Calculated properties

Calculations on A15 Nb₃Al with DFT (PBEsol) yield an average volume per atom of 17.0 Å³ per atom.

With DFT (PBE), we obtain for B2 MnZn (Pm-3m) an average volume per atom of 13.8 Å³ per atom. Experiment gives MnZn (Pm-3m) a volume of 14.47 Å³/atom (diffraction).

With DFT (PBE), we obtain for Pb2ZrNbO6 (Pmm2) an average volume per atom of 14.4 Å³ per atom.

With DFT (PBE), we obtain for fergusonite LuTaO₄ (C2/c) ((010)-plane biaxial strain: -1.5%) an average volume per atom of 11.8 Å³ per atom. Measurements on unstrained LuTaO4 (P2/c) find a volume of 11.92 Å³/atom (diffraction).

With DFT (PBEsol), we obtain for InBPSb (R3m) an average volume per atom of 21.5 Å³ per atom.

With MACE-MPA-0 (machine-learned potential), we obtain for WRuCuAl (Pmmm) (external pressure of 5 GPa) an average volume per atom of 14.0 Å³ per atom.

Calculations on ZrTi₅N₆ (C2/m) ((001)-plane biaxial strain: +1%) with GFN1-xTB (tight binding) yield an average volume per atom of 9.4 Å³ per atom.

With PET-OMAD-S (machine-learned potential), we obtain for CsNaSe (P4/nmm) an average volume per atom of 32.6 Å³ per atom. Measurements on it find a volume of 33.56 Å³/atom (diffraction).